Calculated properties

tetragonal RuAuCd$_2$In$_2$ (P4/mmm) was studied in MACE-MPA-0 (machine-learned potential) (remark: without LO-TO splitting), where its highest phonon wavenumber at q = 0 (without LO–TO splitting) equals 175 1/cm. orthorhombic PbHg$_2$Se$_2$Te (Immm) was studied in PET-OMAD-S (machine-learned potential) (remark: without LO-TO splitting), where its highest phonon wavenumber at q = 0 (without LO–TO splitting) equals 145 1/cm. Within HSE06, Ba4AsO6 (R-3c) (remark: without LO-TO splitting) is found to have a highest phonon wavenumber at q = 0 (without LO–TO splitting) of 472 1/cm. Within PET-OMat-S (machine-learned potential), LiScPdNi (F-43m) (remark: without LO-TO splitting) is found to have a highest phonon wavenumber at q = 0 (without LO–TO splitting) of 382 1/cm. Within SevenNet-l3i5 (machine-learned potential), rhombohedral Mn$_2$O$_3$ (R$\bar{3}$) (-3% biaxial (0001) strain at constant perpendicular cell length) (remark: doubtful; without LO-TO splitting) is found to have a highest phonon wavenumber at q = 0 (without LO–TO splitting) of 634 1/cm. Within PET-OMat-S (machine-learned potential), tetragonal Co$_3$AgRu$_3$ (I4mm) (remark: without LO-TO splitting) is found to have a highest phonon wavenumber at q = 0 (without LO–TO splitting) of 240 1/cm. triclinic C$_7$H$_7$ClO$_4$ (P$\bar{1}$) was studied in rVV10 (remark: without LO-TO splitting), where its highest phonon wavenumber at q = 0 (without LO–TO splitting) equals 3446 1/cm. Within MACE-MPA-0 (machine-learned potential), monoclinic Co$_2$Ag$_3$Al$_2$ (C2/m) (remark: without LO-TO splitting) is found to have a highest phonon wavenumber at q = 0 (without LO–TO splitting) of 321 1/cm. Within PBEsol, orthorhombic SrIrPd (Imma) (remark: without LO-TO splitting) is found to have a highest phonon wavenumber at q = 0 (without LO–TO splitting) of 216 1/cm. Within Stillinger-Weber (force field), trigonal Hg$_5$ZnS$_3$Se$_3$ (P3m1) (remark: without LO-TO splitting) is found to have a highest phonon wavenumber at q = 0 (without LO–TO splitting) of 401 1/cm. hexagonal ZrAgGa (P6$_3$/mmc) was studied in PBEsol (remark: without LO-TO splitting), where its highest phonon wavenumber at q = 0 (without LO–TO splitting) equals 223 1/cm. C4H5N3Se (P-1) (at 3 GPa) was studied in PET-OMat-S+D3(BJ) (machine-learned potential) (remark: without LO-TO splitting), where its highest phonon wavenumber at q = 0 (without LO–TO splitting) equals 3166 1/cm. Within MACE-MPA-0 (machine-learned potential), orthorhombic PbSb$_2$O$_6$ (Pmma) (remark: without LO-TO splitting) is found to have a highest phonon wavenumber at q = 0 (without LO–TO splitting) of 844 1/cm. monoclinic RbAlP (C2/m) was studied in PET-MAD-S 1.6 (machine-learned potential) (remark: without LO-TO splitting), where its highest phonon wavenumber at q = 0 (without LO–TO splitting) equals 360 1/cm. Within MACE-MPA-0 (machine-learned potential), cubic Mg$_2$FeH$_6$ (Fm$\bar{3}$m) (sheared by +6.75% between the [110] and [001] axes) (remark: without LO-TO splitting) is found to have a highest phonon wavenumber at q = 0 (without LO–TO splitting) of 1910 1/cm. In the lab, unstrained Mg2FeH6 (Fm-3m) shows a highest zone-centre phonon of 1873 cm⁻¹ (Raman and inelastic neutron scattering). Within r²SCAN, Cs2UO2Cl4 (C2/m) (+0.75% biaxial strain in the (001) plane) (remark: without LO-TO splitting) is found to have a highest phonon wavenumber at q = 0 (without LO–TO splitting) of 911 1/cm. Measurements on unstrained Cs2UO2Cl4 (C2/m) find a highest zone-centre phonon of 922 cm⁻¹ (infrared spectroscopy). Within SevenNet-0 (machine-learned potential), rhombohedral PbInAsSe (R3m) (remark: without LO-TO splitting) is found to have a highest phonon wavenumber at q = 0 (without LO–TO splitting) of 186 1/cm. C26H26S2 (P-1) (at 3 GPa) was studied in rVV10 (remark: doubtful: the cell isn't fully relaxed; without LO-TO splitting), where its highest phonon wavenumber at q = 0 (without LO–TO splitting) equals 3165 1/cm. Within PET-OMat-S (machine-learned potential), VB4 (Immm) (remark: without LO-TO splitting) is found to have a highest phonon wavenumber at q = 0 (without LO–TO splitting) of 871 1/cm. TiTaNiSi5 (P4/mmm) was studied in PBEsol (remark: without LO-TO splitting), where its highest phonon wavenumber at q = 0 (without LO–TO splitting) equals 361 1/cm. Within PET-OMAD-S (machine-learned potential), tetragonal HfZrInAl (P4mm) (remark: without LO-TO splitting) is found to have a highest phonon wavenumber at q = 0 (without LO–TO splitting) of 316 1/cm. tetragonal NbNi$_6$Si (P4/mmm) was studied in PET-OMat-S (machine-learned potential) (remark: without LO-TO splitting), where its highest phonon wavenumber at q = 0 (without LO–TO splitting) equals 295 1/cm. Within MACE-MPA-0 (machine-learned potential), triclinic Ag$_2$Sn$_3$PbAs$_6$ (P1) (remark: without LO-TO splitting) is found to have a highest phonon wavenumber at q = 0 (without LO–TO splitting) of 201 1/cm. orthorhombic Y$_5$HfZn$_6$ (Immm) was studied in PET-MAD-S 1.6 (machine-learned potential) (remark: without LO-TO splitting), where its highest phonon wavenumber at q = 0 (without LO–TO splitting) equals 180 1/cm.